Calculated properties

Compound & Space group & System & experimental value & Functional & Remark & Result \\
\hline
ordered Mg0.5Zn0.25Hg0.25Se & Cm & -2% [100] uniaxial strain & - & DFT-HSE06 & - & calculated electronic band gap 2.05 eV \\
Sr2MoCdO6 & Fm-3m & on the lattice of Sr2UCdO6 & - & r2SCAN+D3(BJ) & doubtful & reciprocal of the direction-averaged inverse hole effective mass 1.744 mₑ \\
chalcopyrite CuGaTe2 & I-42d & - & formation enthalpy = -168.2 kJ/mol & DFT-r2SCAN & - & ΔE_f -0.35 eV atom⁻¹ \\
Al3NiLa3Ge2 & P-62m & - & - & MACE-MPA-0 (machine-learned potential) & - & lowest zone-centre optic mode frequency (negative when imaginary) 69.90 cm⁻¹ \\
ordered WVS2.5Te1.5 & Pm & -2.25% (100) biaxial strain & - & OFR2 & - & calculated electronic band gap 0.00 eV \\
ordered Zn0.5Cd0.5S0.5Se0.25Te0.25 & Fmm2 & - & - & PBE0 & - & median optical excitation energy 6.954 eV \\
ordered GeSe0.5Te0.5 & P21/m & - & - & rSCAN & doubtful: it includes the strain energy of another functional's geometry & ΔE_f -0.08 eV atom⁻¹ \\
ordered La2Y2Sn0.5Ge1.5N & Amm2 & - & - & DFT-r2SCAN & - & electronic DOS in a window of about ±0.4 eV centered on the Fermi energy 0.594 states/eV per atom \\
PuSb & Fm-3m & +0.75% biaxial strain in the (001) plane & unstrained PuSb (Fm-3m): saturation moment per atom = 0.335 μB (magnetization along the easy [100] axis) & DFT-HSE06 & - & net magnetic moment μ 2.48 μB/atom \\
PtS & P42/mmc & -0.75% biaxial strain in the (001) plane & - & DFT (LDA) & - & m_e* 1.09 mₑ \\
Au4MgCa & F-43m & - & - & DFT-PBEsol & - & ΔE_f -0.51 eV atom⁻¹ \\
AlCuAgMn & F-43m & +1% (001) biaxial strain & - & MACE-MPA-0 (machine-learned potential) & - & strain energy per atom 0.445 meV per atom; mean in-plane normal stress in the tension-positive convention 0.515 GPa \\